First-principles data

DFT-r2SCAN gives P_Fe in rhombohedral FeLa2LiO6 (R-3) (on 1 of 4 sublattice sites) (remark: not the ground state) a net μ_spin per cell of 9 Bohr magnetons and a largest on-site spin moment of 2.454 Bohr magnetons.

DFT-HSE06 predicts that the (010) surface of InAl2N3 (Cc) (9.7 Å film) has an ionization potential (IP) of 5.82 eV.

r²SCAN+rVV10 gives the (001) face of powellite (MoCaO4) (thickness t = 11.3 Å) an electron affinity (EA) of 4.02 eV.

DFT-HSE06 gives tetragonal UK2O4 (I4/mmm) a volume of 17.8 A^3/atom. As measured, it has a volume of 17.62 Å³/atom (diffraction).